We ran MACE-MPA-0 (machine-learned potential) on LiBC (P63/mmc) and found that its volume is 7.7 Å³/atom.
We ran GGA-PBE on K2NaNiAs2 (Ibam, #72) and found that its energy of formation is -0.31 eV/atom.
When SnGe (P63/mmc, #194) is calculated with PBE+D3(BJ), the density of states within about 0.2 eV of the Fermi level is 0.529 states/eV per atom.
We ran PBE+D3(BJ) on 1T-TaSe2 and found that its density of states within about 0.2 eV of the Fermi level is 0.485 states/eV per atom, its mean Fermi velocity is 5.687 10⁵ m/s, its Drude plasma energy (mean over directions) is 4.616 eV, its Drude plasma energy (in the basal plane) is 5.234 eV, its Drude plasma energy (along c) is 3.023 eV and its resistivity times mean free path, ρλ (mean over directions) is 14.10 10⁻¹⁶ Ω m². As measured, TaSe2 (P63/mmc) has a plasma energy of 0.746 eV (single crystal, along c, polarised reflectivity) and a plasma energy of 0.746 eV (along c, from the spectral weight below 2,000 cm⁻¹, by infrared reflectivity, on a single crystal).
When NbNi3 (Pm-3m) is calculated with SCAN, the density of states within about 0.2 eV of the Fermi level is 1.391 states/eV per atom, the mean Fermi velocity is 1.610 10⁵ m/s, the spin polarisation near the Fermi level is 67.61 % and the largest spin moment on one atom is 0.369 μB.
We ran PET-OMAD-S (machine-learned potential) on MgTlH3 (Pm-3m, #221) and found that its shear modulus (Hill average) is 21.78 GPa, its Young's modulus (Hill average) is 55.50 GPa, its elastic constant C11 is 68.86 GPa, its elastic constant C12 is 26.92 GPa and its elastic constant C44 is 22.35 GPa.
When ZnGeN2 (P-6m2, #187) is calculated with PBE+D3(BJ), the density is 5.323 g/cm³, the mean distance to the nearest neighbour is 1.881 Å, the lattice constant a is 3.259 Å, the lattice constant c is 5.632 Å and the mean distance from the Ge site to its 3 nearest neighbours is 1.881 Å.
We ran SevenNet-l3i5 (machine-learned potential) on RbBrF6 (R-3, #148) and found that its energy of formation is -1.60 eV/atom.
When millerite (NiS) (R3m) is calculated with GGA-PBE, the density is 5.437 g/cm³, the mean distance to the nearest neighbour is 2.254 Å, the lattice constant a is 9.575 Å, the lattice constant c is 3.142 Å and the shortest distance from Ni to another atom is 2.254 Å. When it is measured, the density is 5.3 g/cm³ (millerite) and a = 9.619, c = 3.15 Å (millerite, single crystal, natural crystal, about 1.9% Fe and 0.4% Co on Ni site, single-crystal X-ray diffraction).
When ZrWC2 (Pmm2) is calculated with GGA-PBE, the volume is 11.9 Å³/atom.
We ran GGA-PBEsol on TaNb4P5 (Amm2, #38) and found that its energy of formation is -1.08 eV/atom.
We ran DFT-LDA on ScSb3Te6 (R3m, #160) (remark: doubtful: the gap is so narrow that the bands may be inverted) and found that its mean electron mass is 0.61 m_e.
We ran PBE+D3(BJ) on GeSi5N8 (Pm, #6) (-2% uniaxial strain parallel to [100]) and found that its theoretical smallest direct gap is 4.077 eV.
We ran r²SCAN on Sn5C2Ge3 (I-4m2, #119) and found that its density of states within about 0.2 eV of the Fermi level is 0.067 states/eV per atom.
When Zn2SSe (P3m1, #156) is calculated with GGA-PBEsol, the energy of formation is -0.72 eV/atom.
We ran PET-MAD-S 1.6+D3(BJ) (machine-learned potential) on Ta3N5 (Cmcm, #63) (biaxially strained by -3% in the (001) plane, cell otherwise fixed) and found that its energy relative to the unstrained cell is 44.75 meV/atom and its mean in-plane stress, positive in tension is -20.24 GPa.